As measured, SnO (P4/nmm) has an ionisation energy of 4.65 eV (film, p-type, measured in air, photoelectron spectroscopy in air). Calculations on a sheet of tetragonal tin monoxide (thickness of 5 layers) with r2SCAN+rVV10 yield an IP of 4.25 eV.

Experimentally, bulk In0.5Ga0.5P (CuPt-ordered, R3m) has a band gap of 1.85 eV (298 K, ordered alloy, smallest gap observed). Calculations on the (11-20) facet of CuPt-ordered In0.5Ga0.5P [R3m, #160] (6.0 Å thick) with PBE0@PBE yield a calculated electronic band gap of 1.86 eV.

With r2SCAN, we obtain for an In_i^{×} center in chalcopyrite silver indium selenide [I-42d, #122] (relative to the pure elements, supercell of 32 atoms) (remark: doubtful) an E_form of 1.70 eV.

With PBEsol, we obtain for a neutral Sb vacancy (site 4 of 4) in Ga5Al2Sb7 [Imm2] (28-atom cell) an average outward breathing displacement of the defect's nearest neighbours of -0.417 Å and a maximum atomic displacement in the host lattice of 1.244 Å.

With LDA, we obtain for an Al_Ga^{×} center (site 2 of 2) in ordered Al0.5Ga0.5N [P3m1, #156] (relative to the pure elements, supercell of 32 atoms) (remark: doubtful: it includes the strain energy of another functional's geometry) an E_form of -1.91 eV.

Calculations on a Sb_Mo center in molybdenite (molybdenum disulfide) [P6_3/mmc, #194] (12.5% Sb-doped) with rev-vdW-DF2 (remark: doubtful) yield a total magnetic moment per cell of 0.081 μB and a maximum site-projected spin moment of 0.019 μB.

In the lab, Na3Sb (P63/mmc) shows an ionisation energy of 3.1 eV (film, photoelectric threshold energy, photoemission threshold). With WC, we obtain for the (10-10) facet of hexagonal sodium antimonide [P6_3/mmc, #194] (4.6 Å thick) an IP of 2.76 eV.

Calculations on a neutral Ga vacancy (site 1 of 2) in InGa2N3 [P63mc] (36-atom cell, from the pure elements) with PBEsol yield an E_form of 7.42 eV.

In the lab, RbBF4 (Pnma) shows a volume of 15.61 Å³/atom (diffraction). Calculations on rubidium tetrafluoroborate [Cmcm, #63] with PET-MAD-S 1.6+D3(BJ) (machine-learned potential) yield a volume of 17.5 Å³/atom.

With PBE, we obtain for the (11-20) facet of Cs2FH [R-3m, #166] (8.8 Å thick) an IP of 3.08 eV.

With r2SCAN, we obtain for the (10-10) facet of GeMo [P6/mmm, #191] (15.6 Å thick) a density of states within about 0.2 eV of the Fermi energy of 0.580 states/eV per atom.

With r2SCAN, we obtain for C3Hf4N [Pm-3m, #221] a volume of 12.3 Å³/atom.